formula	space group	system	method	remark	result	expt.
ordered In₀.₅Ga₀.₅P₀.₅Sb₀.₅	Pmm2	uniaxial strain ∥ [100]: +1.5%	GGA-PBEsol	-	elastic strain energy 1.428 meV atom⁻¹; uniaxial stress (tension positive) 1.130 GPa	-
Cd₂MgSTe₂	C2	-	GGA-PBEsol	-	maximum zone-centre vibrational frequency of the computational cell 291.7 cm^-1	-
K₂PtSe₂	Immm	shear strain of +2.25% between the [100] and [010] directions	r²SCAN	-	mean NN distance 2.830 angstrom; shortest K–X distance (X in the first shell) 3.343 angstrom; d_max from K to its first coordination shell 4.304 angstrom	-
Mg₂O₄Pt	Imma	-	r²SCAN	-	enthalpy of formation -2.00 eV/atom	-
Ca₃O₆W	P2₁/c	shear strain of +1.5% between the [100] and [010] directions	rev-vdW-DF2	-	computed band gap 3.24 eV	unstrained Ca3O6W (P21/c): band gap 3.6 eV (powder, diffuse reflectance)
InLaTe₂	R3m	-	SCAN0	-	computed band gap 1.74 eV	-
BaMgIn3	I-4m2	-1% biaxial strain in the (001) plane	GGA-PBEsol	-	lowest optical phonon frequency at Γ (imaginary shown as negative) 49.97 cm^-1	-
GaSiTi	Cmcm	(001) plane strained biaxially by +2.4%	GGA-PBEsol	-	average volume per atom 15.1 Å^3/atom	-
L12 Al₃Ti	Pm-3m	-	r²SCAN	-	DOS within ~0.2 eV of E_F 0.550 states/eV per atom; Fermi-surface average of v_F 5.427 10⁵ m/s; G_H 79.29 GPa; Young's modulus E in the Hill approximation 193.9 GPa; relative energy E_rel (reference: I4/mmm structure) 22.39 meV atom⁻¹; ν (Hill average) 0.223	Al3Ti (tI8, I4/mmm): shear modulus 93 GPa (polycrystal, average of single-crystal constants); Al3Ti (I4/mmm): Young's modulus 215 GPa, Poisson's ratio 0.16 (single crystal)
YNi2Al3	P6/mmm	on the lattice of YPd2Al3	LDA (VWN)	-	DOS within ~0.2 eV of E_F 0.547 states/eV per atom; max. atomic spin moment m_s 0.000 μ_B	-
rock-salt GaP	Fm-3m	-	r²SCAN	-	cell parameter a 5.118 angstrom; crystallographic density D_x 4.988 g/cm³; mean NN distance 2.559 angstrom; average distance from P to its 6 nearest neighbors 2.559 angstrom	GaP (cubic -43m, F-43m): density 4130 kg/m³
AlCuGaZn	Cmme	-	r²SCAN	-	crystallographic density D_x 6.522 g/cm³; mean NN distance 2.599 angstrom; cell parameter a 5.723 angstrom; unit-cell edge length b 7.586 angstrom; cell parameter along the c axis 5.293 angstrom; mean bond length between the Zn site and its 14 nearest neighbours 2.883 angstrom	-
AsBr₅Rb₂	I4mm	-	BLYP	-	average volume per atom 43.0 Å^3/atom	-
F₆NS₂Sb	C2/m	external pressure of 2 GPa	HSE06+D3(BJ)	-	lowest optical phonon frequency at Γ (imaginary shown as negative) 64.24 cm^-1	-
LaYPt2	Amm2	+1.6% biaxial strain in the (001) plane, other dimensions held	HISS	-	DOS within ~0.2 eV of E_F 0.532 states/eV per atom; Fermi-surface average of v_F 5.574 10⁵ m/s; elastic strain energy 7.592 meV atom⁻¹; average in-plane normal stress (+ tensile, − compressive) 3.066 GPa	-
Cl₂OS	P2₁/m	external pressure of 2 GPa	r²SCAN+D3(BJ)	-	lowest optical phonon frequency at Γ (imaginary shown as negative) 57.82 cm^-1	-
CoLuOP	P4/nmm	(001) plane strained biaxially by +0.75%	rMS-RPBEl	-	net spin moment 0.12 μB/atom	-
rock-salt CTa	Fm-3m	(110) plane strained biaxially by +1.6%	optB86b-vdW	-	DOS within ~0.2 eV of E_F 0.325 states/eV per atom; Fermi-surface average of v_F 9.200 10⁵ m/s; direction-averaged Drude plasma frequency 8.051 eV; orientationally averaged ρλ figure of merit 7.149 10⁻¹⁶ Ω m²	unstrained CTa (Fm-3m): plasma energy 7.9 eV (fit to optical phase data)
Al₃AuLa₃Si₂	P-62m	-	HSE	without LO-TO splitting	maximum zone-center phonon frequency (no LO-TO splitting) 299 cm^-1	-
MoSi2-type Au2Al	I4/mmm	+2% biaxial strain in the (110) plane	HSE	without LO-TO splitting	maximum zone-center phonon frequency (no LO-TO splitting) 232 cm^-1	-
BeO	F-43m	external pressure of 2 GPa	PET-OMat-S+D3(BJ) (machine-learned potential)	-	average volume per atom 6.8 Å^3/atom	BeO (P63mc) at ambient pressure: volume 6.90 Å³/atom (diffraction)
CuGeHf	P6₃/mmc	-	HSE	-	lowest optical phonon frequency at Γ (imaginary shown as negative) 60.33 cm^-1	-
Rh3Zn	P4/mmm	-	HSE	-	DOS within ~0.2 eV of E_F 0.631 states/eV per atom	-
Ag₂Cl₆PbSn	R3	-	GGA-PBEsol	-	G_H 3.88 GPa; Young's modulus E in the Hill approximation 11.16 GPa; elastic stiffness constant C11 39.25 GPa; elastic stiffness constant C12 33.93 GPa; elastic stiffness constant C13 25.43 GPa	-
InGa3P3Sb	R3m	-	HSE	-	electron effective mass m* 0.09 mₑ	-
CoAlGe	P4/nmm	-	HSE	-	average volume per atom 14.1 Å^3/atom	-
Br₅Li₂NaTl₂	Cm	-	GGA-PBEsol	-	static k value 14.4	-
B₂FeO₆Tl	R-3	cell parameters taken from InFeB₂O₆	HSE	-	max. atomic spin moment m_s 4.216 μ_B	-
ordered LiSn₀.₅Ge₀.₅Se₁.₅S₀.₅	Cm	-	GGA-PBEsol	-	average volume per atom 22.8 Å^3/atom	-
AgAlZr₂	I4/mmm	-	r²SCAN	-	ρλ perpendicular to the c-axis 9.618 10⁻¹⁶ Ω m²	-
BeCdSe₄Zn₂	P-42m	-	GW (G0W0@r²SCAN)	-	computed band gap 2.74 eV	-
SnSi7	Cm	+0.8% biaxial strain in the (001) plane	B3PW91	-	computed band gap 1.29 eV	-